Calculated properties

SnGeSSe [Pmc2_1, orthorhombic], (110) face, 5.8 Å film; PBEsol; valence band maximum below the vacuum level 4.84 eV
zinc sulfide, thin (10-10)-oriented layer, about 10 Å thick, with Se for the outermost S; PBEsol; valence band maximum below the vacuum level 5.48 eV
Si2CGe [P3m1, trigonal], (11-20) face, 7.0 Å film; PBE; valence band maximum below the vacuum level 4.50 eV
4H-SiC [P63mc], (10-10) surface, 8.0 Å film, hydrogen-capped; r2SCAN; valence band maximum below the vacuum level 5.21 eV
Mg4ZnO5 [Immm, orthorhombic], (001) face, 7.5 Å film; PBE; valence band maximum below the vacuum level 4.57 eV
bismuth telluride [R-3m, rhombohedral], two-dimensional structure, 2 layers; LDA; valence band maximum below the vacuum level 5.02 eV [lab value: Bi2Te3 (R-3m): ionisation energy 5.3 eV (photoemission threshold)]
In2GaPAs2 [P3m1, trigonal], (11-20) face, 8.3 Å film; LDA; valence band maximum below the vacuum level 5.13 eV
zinc-blende SnGe, (110) face, 8.7 Å film, hydrogen-capped; vdW-DF-cx; valence band maximum below the vacuum level 4.56 eV
lutetium fluoride [P-3m1, trigonal], (11-20) face, 5.8 Å film; PBEsol; valence band maximum below the vacuum level 7.52 eV
α-molybdenum trioxide, two-dimensional structure, 2 layers; vdW-DF-cx; valence band maximum below the vacuum level 8.27 eV [lab value: MoO3 (Pnma): ionisation energy 9.5 eV]
zinc-blende gallium phosphide, (110) face, 5.8 Å film; r2SCAN; valence band maximum below the vacuum level 5.68 eV [lab value: ionisation energy 6.01 eV ((110) face)]
Ge2BiSb3Te8 [Pm, monoclinic], two-dimensional structure, 1 layer; rev-vdW-DF2 (remark: doubtful); valence band maximum below the vacuum level 5.34 eV
In4Te3S, two-dimensional structure; HSE06 (remark: doubtful); valence band maximum below the vacuum level 5.93 eV
titanium dioxide, thin (001)-oriented layer, about 9 Å thick, with S for the outermost O; PW91; valence band maximum below the vacuum level 7.22 eV
AgCuBr2 [P3m1, trigonal], (11-20) face, 6.3 Å film; PBE; valence band maximum below the vacuum level 5.55 eV
BeO [P42/mnm], (001) surface, 9.4 Å film; RPBE+D3; valence band maximum below the vacuum level 6.53 eV
Ge2NCl [Pmn2_1, orthorhombic], two-dimensional structure, 1 layer; PBE; valence band maximum below the vacuum level 5.29 eV
lanthanum yttrium oxide [P3m1, trigonal], (11-20) face, 7.6 Å film; PBEsol; valence band maximum below the vacuum level 4.23 eV
vacancy-ordered double perovskite cesium tellurium chloride, (111) face, 12.5 Å film; HSE06; valence band maximum below the vacuum level 6.75 eV
CuIn2PS2 [I-4m2, tetragonal], (100) face, 4.0 Å film; HSE06; valence band maximum below the vacuum level 5.71 eV
vanadium(III) oxychloride [Pmmn, orthorhombic], two-dimensional structure, 1 layer; r²SCAN+rVV10; valence band maximum below the vacuum level 5.61 eV
GaAl3Sb4 [R3m], (11-20) surface, 6.5 Å film; r²SCAN+D3(BJ); valence band maximum below the vacuum level 5.01 eV
InAlSbAs [P3m1, trigonal], (11-20) face, 10.9 Å film; PBE; valence band maximum below the vacuum level 4.96 eV
NaLi5P2 [P3m1, trigonal], (11-20) face, 4.3 Å film; LDA; valence band maximum below the vacuum level 3.03 eV